{"formula": "Mo3SeI4", "sg": "C2/m, #12", "xc": "r2SCAN meta-GGA", "net magnetic moment μ [μB/atom]": 0.00}
{"formula": "Nb4O9I2", "sg": "Imm2, #44", "xc": "r2SCAN meta-GGA", "D_calc [g cm⁻³]": 4.93, "energy relative to the most stable decomposition products [meV atom⁻¹]": 20, "cohesion energy [eV/atom]": 6.09}
{"formula": "KNi2F6", "sg": "I-4m2, #119", "xc": "HSE06 hybrid DFT", "average volume per atom [Å³ per atom]": 13.2}
{"formula": "lithium perchlorate", "sg": "I-4, #82", "xc": "HSE06 hybrid DFT", "computed smallest valence-to-conduction band separation at the same k-point [eV]": 8.46}
{"formula": "manganous oxide", "sg": "Pmmn, #59", "xc": "r2SCAN+U", "formation enthalpy [eV/atom]": -1.97, "experimental value": "MnO (Fm-3m): formation enthalpy -385.2 kJ/mol, or -1.996 eV/atom (powder, tabulated thermochemical value)"}
{"formula": "K2LiOsO6", "sg": "Imm2, #44", "xc": "r2SCAN meta-GGA", "average volume per atom [Å³ per atom]": 13.1}
{"formula": "alpha-formamidinium tin triiodide", "sg": "Amm2, #38", "xc": "r2SCAN meta-GGA", "computed E_g [eV]": 0.82}
{"formula": "K2MgBr4", "sg": "I4/mmm", "xc": "r2SCAN meta-GGA", "average volume per atom [Å³ per atom]": 32.6}
{"formula": "YNBr", "sg": "C2/m, #12", "xc": "r2SCAN+rVV10", "net magnetic moment μ [μB/atom]": 0.00}
{"formula": "LaZnPO", "sg": "P4/nmm, #129", "xc": "r2SCAN meta-GGA", "formation enthalpy [eV/atom]": -2.09}
{"formula": "Cs2ZrTe3", "sg": "C2/m", "xc": "DFT (PBE)", "formation enthalpy [eV/atom]": -1.03}
{"formula": "potassium fluoborate", "sg": "I41/a, #88", "xc": "r2SCAN0", "average volume per atom [Å³ per atom]": 13.2, "experimental value": "KBF4 (Pnma): volume 11.61 Å³/atom (diffraction)"}
{"formula": "Na2WO4", "sg": "Fd-3m", "xc": "G0W0 from r2SCAN, before the exciton", "computed QP gap E_g (G₀W₀, no e–h interaction) [eV]": 7.79}
{"formula": "LiPdGaF6", "sg": "P-31c", "xc": "r2SCAN meta-GGA", "net magnetic moment μ [μB/atom]": 0.00}
{"formula": "RaSr2I6", "sg": "P-31m", "xc": "DD-RSH-CAM with spin-orbit coupling", "computed energy by which the lowest direct gap exceeds the band gap with the DD-RSH-CAM functional [eV]": 0.00}
{"formula": "Co2FeCl7", "sg": "P1", "xc": "r2SCAN+U", "formation enthalpy [eV/atom]": -1.03}